PBE0@PBE run on ZnGeO2 [P4mm] finished: calculated direct band gap = 3.631 eV
DFT-PBEsol run on CoGa3 [P42/mnm], -1% uniaxial strain along [001] finished: mean atomic volume = 15 A^3/atom [experimental value: unstrained CoGa3 (P42/mnm): volume 15.33 Å³/atom (diffraction)]
DFT-PBE run on InB3P4 [R3m], pressure: 3 GPa finished: lattice parameter along the a axis = 3.151 Å, c lattice constant = 39.69 Å, calculated density = 3.958 g/cm^3, average nearest-neighbor distance ⟨d_NN⟩ = 2.026 Å, average distance from the P site to its first coordination shell = 1.939 Å
PET-OMat-S (machine-learned potential) run on CuPt-ordered GaAs0.5Sb0.5, (0001) plane strained biaxially by -2.25% finished: mean atomic volume = 26 A^3/atom
DFT-r2SCAN run on AlNO4 [P3121] finished: conduction-band effective mass = 0.57 m0
DFT-r2SCAN run on Rb2NaSbCl6 [Fm-3m] finished: calculated band gap E_g = 3.4 eV
DFT-PBEsol run on WGe2 [I4/mmm], +4.5% shear strain between [100] and [001] finished: average nearest-neighbor distance ⟨d_NN⟩ = 2.656 Å, minimum distance from Ge to its nearest neighbors = 2.656 Å, maximum distance from Ge to its first-shell neighbors = 2.779 Å
PET-OMAD-S (machine-learned potential) run on ordered Ga0.75Al0.25N [P-4m2] (remark: without LO-TO splitting) finished: highest phonon wavenumber at q = 0 (without LO–TO splitting) = 744 cm⁻¹
PBE+D3(BJ) run on ordered W0.25Mo0.75S2 [P63/mmc] finished: hole effective mass (harmonic mean over directions) = 0.700 m0, energy relative to the ordered Pmm2 structure = -0.557 meV/atom
DFT-PBEsol run on MnFe2PdNi2 [Cm], (001) plane strained biaxially by +1.2% finished: electronic density of states near the Fermi level (within about 0.2 eV) = 0.802 states/eV per atom, spin polarization near E_F = -18.93 %, maximum spin magnetic moment on a single atom = 3.303 Bohr magnetons, strain energy = 2.706 meV/atom, mean in-plane stress (negative in compression) = 3.067 GPa
optB88-vdW run on AuGaTe2 [P3m1], +2% biaxial strain in the (0001) plane, other dimensions held (remark: doubtful) finished: average v_F = 3.536 10⁵ m/s
PET-MAD-S 1.6 (machine-learned potential) run on MoNbCN [Pmm2] finished: enthalpy of formation = -0.7 eV/atom